First-principles data

r²SCAN run on Na3TlTe3 in Pm-3m finished: cell volume per atom = 35 Å³/atom
r²SCAN run on WTiO4 in Pmn21, (100) surface plane, 4.3 Å film finished: γ_surf = 1.6 J m⁻²
AM05 run on B20 MnSi, (001) surface plane, 4.5 Å film finished: density of states within about 0.2 eV of the Fermi energy = 0.651 states/eV per atom, spin polarisation of the electronic states near the Fermi level = -28.91 %, maximum site-projected spin moment = 2.877 μ_B
LDA run on beta-CdH2O2, sheet, 4 layers finished: effective mass of electrons = 0.29 m_e
SevenNet-l3i5+D3(BJ) (machine-learned potential) run on ordered Ga0.75Al0.25N in P3m1, neutral F_i defect, 32-atom cell, from the pure elements finished: formation enthalpy = 0.2 eV
r²SCAN run on RhO2 in P42/mnm finished: unit-cell edge length a = 4.488 angstrom, c lattice constant = 3.091 angstrom; vs lab value: a = 4.487, c = 3.089 Å (powder X-ray diffraction)
MACE-MPA-0 (machine-learned potential) run on LaLuO3 in P21/m, (010) surface plane, 5.6 Å film finished: γ_surf = 1.2 J m⁻²
revPBE run on 4H-Ge in P63/mmc, (0001) surface plane, 6.7 Å film, hydrogen-capped (remark: doubtful: it includes the strain energy of another functional's geometry) finished: surface energy γ relative to the bulk crystal and gas-phase H2 = 0.248 J m⁻²
r²SCAN run on AgY in Pm-3m, (110) surface, 12.7 Å film finished: vacuum work function = 3.3 eV
PBEsol run on KCdSb in P4/nmm, (100) surface plane, 9.6 Å film finished: average nearest-neighbor distance = 3.064 angstrom, film thickness measured between the outermost atomic centers = 7.371 angstrom, shortest interatomic distance = 2.788 angstrom
LDA run on Na2H in P-3m1, neutral V_Na defect, 27-atom cell, H-rich finished: formation enthalpy = 0.1 eV
r²SCAN run on Si3CGe2 in P3m1, neutral V_C defect, 24-atom cell, from the pure elements (remark: doubtful: it includes the strain energy of another functional's geometry) finished: formation enthalpy = -0.8 eV
PBE run on ScPb2NbO6 in Amm2, N_O defect (next to 2 Sc), 16.7% N finished: cell spin magnetic moment = 0.945 μ_B, maximum site-projected spin moment = 0.616 μ_B
rSCAN run on Ba2SrTi3O9 in Amm2, N_O defect (site 3 of 5), 5.56% N finished: computed energy separation between the highest filled and lowest empty states = 1.124 eV
optB88-vdW run on IrPdGe in P4/nmm finished: density of states within about 0.4 eV of the Fermi energy = 0.686 states/eV per atom
r²SCAN run on Cu4Al3 in R-3m, (11-20) surface plane, 6.7 Å film (remark: doubtful: it includes the strain energy of another functional's geometry) finished: γ_surf = 1.3 J m⁻²
PBEsol run on ordered Sn0.5Ge0.5 in F-43m finished: unit-cell edge length a = 6.117 angstrom
MACE-MPA-0+D3(BJ) (machine-learned potential) run on ordered In0.75Ga0.25As0.75P0.25 in Amm2 finished: polycrystalline shear wave velocity = 2.110 km s⁻¹, elastic-constant Debye temperature T_D = 236.1 K
LDA run on Sr2HfSnO6 in I4/m (remark: doubtful: it includes the strain energy of another functional's geometry) finished: ΔH_f = -3.2 eV/atom
PET-OMat-S (machine-learned potential) run on Si2GeN4 in P1 finished: cell volume per atom = 11 Å³/atom
r²SCAN run on MgZrInC in P-6m2 finished: unit-cell edge length a = 3.380 angstrom, c lattice constant = 14.87 angstrom
PBE+D3(BJ) run on Sb2SSeTe in R3m finished: cell volume per atom = 27 Å³/atom
RPBE run on ordered Ga0.5Al0.5N in P3m1, Ge_Ga defect (site 2 of 2), 1 in 8 finished: computed maximum bandgap in the neighbourhood of the Fermi energy = 2.584 eV, computed energy separation between the highest filled and lowest empty states = 0.000 eV
PBE run on ScSbSe2Te, sheet (remark: doubtful) finished: electron affinity χ = 4.0 eV